Simulation summary

Calculations on NaLiNb2Se6 in R32 with DFT (PBE) yield a volume per atom of 24 Å³ per atom. Calculations on CdSn5Se6 in Cmm2 (+0.5% uniaxial strain along [010]) with rVV10 yield a volume per atom of 29 Å³ per atom. Calculations on SiWO₅ in Pm, no. 6 with DFT (PBEsol) yield a volume per atom of 14 Å³ per atom. With DFT (PBEsol), we obtain for In₅Sc₃N₈ in Cmm2, no. 35 (-1.5% biaxial strain parallel to (010)) a volume per atom of 15 Å³ per atom. Calculations on B2 TiPt in Pm-3m, no. 221 with DFT (r2SCAN) yield a volume per atom of 16 Å³ per atom. Measurements on it find a volume of 16.26 Å³/atom (diffraction). With PET-OMat-S (machine-learned potential), we obtain for In₂GaPAs₂ in Immm, no. 71 (P = 2 GPa) a volume per atom of 21 Å³ per atom. Calculations on triclinic BiTaO₄ (P = 5 GPa) with DFT (PBEsol) yield a volume per atom of 13 Å³ per atom. Measurements on BiTaO4 (Pnna) at ambient pressure find a volume of 13.72 Å³/atom (diffraction). With DFT (PBE), we obtain for TiTa₂Nb₂N₅ in R3m, no. 160 (P = 8 GPa) a volume per atom of 10 Å³ per atom. With DFT (PBEsol), we obtain for Fe₇Ni in P-6m2, no. 187 a volume per atom of 10 Å³ per atom. Calculations on Ta₃VO₁₀ in Amm2, no. 38 (+2.25% biaxial strain parallel to (100)) with PET-MAD-S 1.6 (machine-learned potential) yield a volume per atom of 17 Å³ per atom. With DFT (PBEsol), we obtain for BaPbZr₂O₆ in P4/mmm, no. 123 a volume per atom of 14 Å³ per atom. Calculations on α-Rb₂Te in Pnma, no. 62 with MACE-MPA-0 (machine-learned potential) yield a volume per atom of 47 Å³ per atom. Calculations on GeSiN₂O in Cm, no. 8 (-1.5% biaxial strain parallel to (001)) with DFT (r2SCAN) yield a volume per atom of 13 Å³ per atom. With DFT (r2SCAN), we obtain for B₃N₂P in Imm2, no. 44 (uniaxial strain ∥ [100]: +0.8%) a volume per atom of 8 Å³ per atom. Calculations on BaSe₂ in I4/mmm, no. 139 with PBE+D3(BJ) yield a volume per atom of 32 Å³ per atom. Experimentally, BaSe2 (C2/c) has a volume of 33.10 Å³/atom (diffraction). With CHGNet 0.3.0 (machine-learned potential), we obtain for NbSiC₂ in P3m1, no. 156 a volume per atom of 12 Å³ per atom. Calculations on Au₂AgPb in P-6m2, no. 187 (P = 0.5 GPa) with DFT (LDA) yield a volume per atom of 22 Å³ per atom. With DFT (PBE), we obtain for Ga₄P₃Sb in R3m, no. 160 a volume per atom of 23 Å³ per atom. Calculations on Cd₃InAlO₆ in R3m, no. 160 (P = 10 GPa) with PET-OMat-S (machine-learned potential) yield a volume per atom of 14 Å³ per atom. With AM05, we obtain for NbP in I4₁md, no. 109 (+1.5% biaxial strain parallel to (110)) a volume per atom of 16 Å³ per atom. With rigid-ion Morse (force field), we obtain for Ba₂ZrTiO₆ in Amm2, no. 38 (remark: doubtful) a volume per atom of 14 Å³ per atom. With GFN1-xTB (tight binding), we obtain for RuCo2NiSi8 in P2/m (-0.5% biaxial strain in the (001) plane) a volume per atom of 15 Å³ per atom. Calculations on HfTa2NbC4 in Cm (-1.5% biaxial strain in the (001) plane) with DFT (PBEsol) yield a volume per atom of 11 Å³ per atom. With BLYP, we obtain for NaLiTa₂O₆ in R32, no. 155 a volume per atom of 12 Å³ per atom. With PET-MAD-S 1.6 (machine-learned potential), we obtain for Ga₄PSb₃ in Pmm2, no. 25 a volume per atom of 27 Å³ per atom. Calculations on NbRu₂Ag in Fm-3m, no. 225 with SevenNet-l3i5 (machine-learned potential) yield a volume per atom of 16 Å³ per atom. Calculations on GaAlAsSb in R3m, no. 160 with DFT (LDA) yield a volume per atom of 25 Å³ per atom. Calculations on BiInSe₂Te in R3m, no. 160 with PBE+D3(BJ) yield a volume per atom of 28 Å³ per atom. Calculations on MnZn₃ in P4/mmm, no. 123 (+1.5% biaxial strain parallel to (100)) with PET-OMat-S (machine-learned potential) yield a volume per atom of 13 Å³ per atom. As measured, unstrained MnZn3 (Pm-3m) has a volume of 14.38 Å³/atom (diffraction). With PET-OMat-S (machine-learned potential), we obtain for M'-LuTaO₄ in P2/c, no. 13 (remark: doubtful: this method may have relaxed the cell to another structure than the given one) a volume per atom of 13 Å³ per atom. Experimentally, it has a volume of 11.92 Å³/atom (diffraction). With DFT (PBE), we obtain for Na2WO4 in Fd-3m (at 10 GPa) a volume per atom of 12 Å³ per atom. As measured, Na2WO4 (Fd-3m) at ambient pressure has a volume of 13.59 Å³/atom (298 K, diffraction). With DFT (PBEsol), we obtain for BaPbHf₂O₆ in Pmm2, no. 25 (uniaxial strain ∥ [001]: +1.6%) a volume per atom of 14 Å³ per atom.